Calculated properties

DFT-r2SCAN run on ScTiPbN in P6₃mc, no. 186 finished: atomic volume = 16 Å^3/atom
RPA@r2SCAN run on Ag3SeH in Pm-3m finished: enthalpy of formation = 0.1 eV atom⁻¹
DFT-r2SCAN run on Hf₄MgC₂As in P-6m2, no. 187, -0.8% uniaxial strain along [0001] finished: theoretical band gap Eg = 0.0 eV
DFT-HSE06 run on PbCd₂ZnSe₄ in Cm, no. 8, +1.6% biaxial strain in the (010) plane finished: unit-cell parameter a = 15.74 Å, b = 4.228 Å, length of lattice vector c = 8.282 Å, volumetric mass density = 5.690 g/cm³, mean NN distance = 2.606 Å, shortest Se–neighbor distance in the first coordination shell = 2.480 Å
rev-vdW-DF2 run on SnPt2SSe5 in P3m1 finished: N(E) within ~0.2 eV of EF = 0.160 states/eV per atom
PET-OMat-S (machine-learned potential) run on half-Heusler MgCuSb in F-43m, no. 216, +1.5% biaxial strain in the (001) plane finished: atomic volume = 21 Å^3/atom [lab value: unstrained MgCuSb (F-43m): volume 19.55 Å³/atom (diffraction)]
HSE06+D3 run on beta-GaS in P63/mmc, +6.75% shear strain between [11-20] and [1-100] finished: theoretical band gap Eg = 2.2 eV [lab value: unstrained GaS (P63/mmc): band gap 2.5 eV]
r2SCAN-L run on NbMo7 in P4/mmm finished: N(E) within ~0.2 eV of EF = 0.546 states/eV per atom